* Cd3SeTe2 (space group I-4m2), (100) surface, 9.0 Å film: HSE06@PBE electron affinity 3.76 eV
* TiNiAl4 (space group Amm2): PBE (remark: doubtful: it includes the strain energy of another functional's geometry) formation energy -0.37 eV per atom
* Ga₄PAsSb₂ (space group Cm, No. 8), (010) face, 8.3 Å film: HSE06@PBE calculated smallest direct gap 1.838 eV
* magnesium telluride (MgTe), film, in (101̄0) orientation,, about 12 Å thick, with S for the outermost Te: HSE06@PBE calculated smallest direct gap 3.156 eV
* ordered CdSe₀.₇₅Te₀.₂₅ (space group Cm, No. 8), Br on the Se site (site 2 of 3), 1 in 12: PBE (remark: doubtful: it includes the strain energy of another functional's geometry) substitution energy 0.46 eV
* Cu2O (space group Pn-3m), (111) surface, 7.3 Å film: PBEsol ionization potential 4.89 eV [observed: ionisation energy 5.78 eV ((111) face, 90 K, 6 eV laser photoemission)]
* ordered Zr₀.₅Ti₀.₅O₂ (space group I4̄m2, No. 119), (100) face, 5.8 Å film: LDA+U (remark: doubtful: it includes the strain energy of another functional's geometry) surface energy 1.12 J/m²
* 2H-SiC (space group P63mc), (10-10) surface, 13.3 Å film, hydrogen-capped: PBE0@PBE ionization potential 5.90 eV
* Nb₂CN (space group P3̄m1, No. 164): PBEsol density of states within about 0.4 eV of the Fermi level 0.388 states/eV per atom
* Cd₂ZnHgSe₄ (space group Pc, No. 7): AM05 (remark: doubtful: it includes the strain energy of another functional's geometry) energy of mixing from CdHgSe2 and CdZnSe2 in the Pmn21 structure 6.044 meV/atom
* MnFeNi (space group P3m1): SevenNet-l3i5 (machine-learned potential) elastic constant C44 111.8 GPa, Poisson's ratio (Hill average) 0.270, longitudinal speed of sound in a polycrystal 6.330 km/s, transverse speed of sound in a polycrystal 3.552 km/s, elastic Debye temperature 538.0 K
* cubic CsO4Cl (space group F-43m), neutral O vacancy, 24-atom cell: HSE06@PBE calculated widest gap near the Fermi level 6.432 eV, calculated gap between filled and empty levels 6.432 eV
* wolframite indium tantalate: RPBE (remark: doubtful: it includes the strain energy of another functional's geometry) formation energy -2.20 eV per atom
* HfZr₂N₃ (space group P3̄m1, No. 164), (101̄0) face, 8.4 Å film: vdW-DF2 density of states within about 0.2 eV of the Fermi level 0.533 states/eV per atom
* B₆N₃AsP₂ (space group P31m, No. 157): PBEsol (remark: doubtful: it includes the strain energy of another functional's geometry) energy of mixing from B2NP and B2NAs in the P3m1 structure -1.043 meV/atom
* ZrHf₂S₆, 2D slab: HSE06 calculated band gap 1.76 eV